Within r²SCAN+rVV10, Sr<sub>5</sub>Si<sub>2</sub>As<sub>6</sub> (Pbam) is found to have a shortest Si–As distance of 2.35 Å and a shortest Sr–As distance of 3.04 Å.
Ca<sub>2</sub>Zn<sub>3</sub>InAl<sub>4</sub> (P-4m2) was studied in r²SCAN, where its ρλ figure of merit along the worst transport axis equals 37.1 ×10⁻¹⁶ Ω m².
BaSi4O9 (P321) was studied in r²SCAN, where its occupation n_5p per Ba atom equals 5.9, its normalized first moment of the occupied Ba 5p projected density of states about the VBM equals -10.46 eV, its occupation n_3p per Si atom equals 0.9, its normalized first moment of the occupied Si 3p projected density of states about the VBM equals -5.04 eV, its occupation n_2p per O atom equals 5.2 and its normalized first moment of the occupied O 2p projected density of states about the VBM equals -3.03 eV.
Within r²SCAN+rVV10, Ba<sub>2</sub>PdP<sub>2</sub> (C2/m) is found to have a reflectance (λ = 450 nm) of 33 %, a reflectance (λ = 550 nm) of 29 %, a reflectance (λ = 633 nm) of 34 % and a reflectance (λ = 650 nm) of 34 %.
Within r²SCAN, Sc<sub>8</sub>C<sub>3</sub>OS<sub>4</sub> (R-3m) is found to have a real permittivity ε′ at 633 nm of 9.7 and an optical dielectric constant (imaginary part, 633 nm) of 3.5.
ZrVO2Cl2 (Pmm2) was studied in HSE06, where its computed E<sub>g</sub> equals 2.13 eV.
Within r²SCAN, Na<sub>2</sub>CaNpF<sub>8</sub> (I-4m2) is found to have a m<sub>e</sub>* in the ab plane of 39 m_0.
Within r²SCAN, the 119Sn Mössbauer spectrum of Ta<sub>3</sub>V<sub>8</sub>Sn (P3m1) is found to have a tin isomer shift referenced to SnO<sub>2</sub> or CaSnO<sub>3</sub> of 1.21 mm/s, a ΔE<sub>Q</sub>(Sn) of -0.07 mm/s, an electric field gradient (EFG) V<sub>zz</sub> at tin nuclei of 0.79 ×10²¹ V/m² and an EFG asymmetry parameter η at the Sn site of 0.00.
Within r²SCAN+U, Sr<sub>7</sub>Mn<sub>4</sub>O<sub>13</sub> (P2<sub>1</sub>/c) is found to have a net magnetization of 0.00 μB per atom.
CaCuGe<sub>2</sub>O<sub>6</sub> (C2/c) was studied in r²SCAN+U, where its average volume per atom equals 11.9 Å³/atom. As measured, CaCuGe2O6 (P21/c) has a volume of 11.70 Å³/atom (100 K, diffraction).
Within r²SCAN+rVV10, Bi5KTi3 (No. 191) is found to have a lightness (L*) of 70, an a* value of -8, a color parameter b* of 1 and a CIELAB chroma C* of 8.
PrMn<sub>2</sub>Ge<sub>2</sub> (I4/mmm) was studied in r²SCAN, where its single-crystal elastic constant C11 equals 160 GPa, its single-crystal elastic constant C12 equals 40.1 GPa, its single-crystal elastic constant C13 equals 48.6 GPa, its single-crystal elastic constant C33 equals 140 GPa, its single-crystal elastic constant C44 equals 59.2 GPa and its single-crystal elastic constant C66 equals 54.7 GPa.
LaMg<sub>2</sub>InGe (I4mm) was studied in r²SCAN (remark: metallic, and in good metals electrons carry most of the heat), where its bulk/shear modulus ratio equals 1.75, its longitudinal elastic wave velocity (v<sub>l</sub>) equals 4.43 km/s, its shear wave velocity equals 2.52 km/s, its mean sound velocity v<sub>m</sub> equals 2.81 km/s, its θ<sub>D</sub> equals 288 K and its minimum lattice thermal conductivity equals 0.63 W/m·K.
Within r²SCAN, RhPt<sub>5</sub>Zn<sub>4</sub> (P4/mmm) is found to have a reflectance (λ = 450 nm) of 57 %, a reflectance (λ = 550 nm) of 61 %, a reflectance (λ = 633 nm) of 61 % and a reflectance (λ = 650 nm) of 61 %.
SrBi (C2/m) was studied in r²SCAN+rVV10, where its reflectance (λ = 450 nm) equals 42 %, its reflectance (λ = 550 nm) equals 40 %, its reflectance (λ = 633 nm) equals 38 % and its reflectance (λ = 650 nm) equals 38 %.
Within r²SCAN, Y3Au7Al4 (C2/m) is found to have a bare conduction-electron plasma energy E<sub>p</sub> of 3.69 eV, a minimum principal-axis bare plasma energy ħω_p,min of 2.97 eV, a first (lowest) plasmon energy of 12.94 eV, a quasi-static Q<sub>LSPR</sub> (−ε<sub>1</sub>/ε<sub>2</sub>) at 633 nm of 0.39, an absorptance averaged over the solar spectrum in the opaque limit of 37 % and a daylight transmittance of a 10 nm film of 28 %.
Within r²SCAN, Sr<sub>2</sub>La<sub>2</sub>CuTi<sub>3</sub>O<sub>12</sub> (P4/mmm) is found to have a modulus of elasticity in shear of 68.7 GPa, an elastic modulus of 176 GPa, a Poisson's ratio of 0.28, a density ρ of 5.60 g/cm^3, a bulk modulus under hydrostatic loading of 128 GPa and an elastic anisotropy index Aᵁ of 0.89.
JBW-type SiO<sub>2</sub> was studied in r²SCAN, where its effective electron mass in the a direction equals 0.60 m_0, its electron effective mass along b equals 0.61 m_0 and its electron effective mass along c equals 0.65 m_0. In experiments on SiO2 (amorphous), the electron mass is 0.5 m_e (film, tunnelling effective mass, thermally grown thin oxide, Fowler-Nordheim tunnelling).
YCo<sub>6</sub>Ge<sub>6</sub> (Immm) was studied in r²SCAN, where its electric field gradient (EFG) V<sub>zz</sub> at yttrium nuclei equals -3.77 ×10²¹ V/m² and its EFG asymmetry parameter η at the Y site equals 0.20.
Pd2Pt3Ga2 (C2/m) was studied in r²SCAN, where its mean ε2 over 800–2500 nm (interband only, no Drude term) equals 36.
Within r²SCAN + SOC, Rb<sub>2</sub>WF<sub>8</sub> (Imm2) is found to have a valence-band spin-splitting energy of 0.00 meV and a spin-splitting energy ΔE (CB) of 2 meV.
Ni<sub>6</sub>Zn<sub>5</sub>Al (P2/m) was studied in r²SCAN, where its absorptive part of the interband relative permittivity at 0.5 eV equals 23, its absorptive part of the interband relative permittivity at 0.75 eV equals 20, its absorptive part of the interband relative permittivity at 1 eV equals 19, its absorptive part of the interband relative permittivity at 1.25 eV equals 19, its absorptive part of the interband relative permittivity at 1.5 eV equals 19 and its absorptive part of the interband relative permittivity at 2 eV equals 13.
Within r²SCAN, RbSr2NpO6 (P21/c) is found to have a conduction-band density-of-states effective mass of 45 m_0, a N<sub>c</sub> at 300 K of 7.5e+21 cm⁻³, a CB1–CB2 separation of 0.00 eV, a hole mass of 5.1 m_0, a density-of-states mass m<sub>d</sub>* for holes of 7.1 m_0 and a VB effective density of states at 300 K of 4.7e+20 cm⁻³.
Nb<sub>2</sub>RhZn (Pmmm) was studied in r²SCAN, where its lightness (L*) equals 81, its a* value equals 3, its color parameter b* equals 5 and its CIELAB chroma C* equals 5.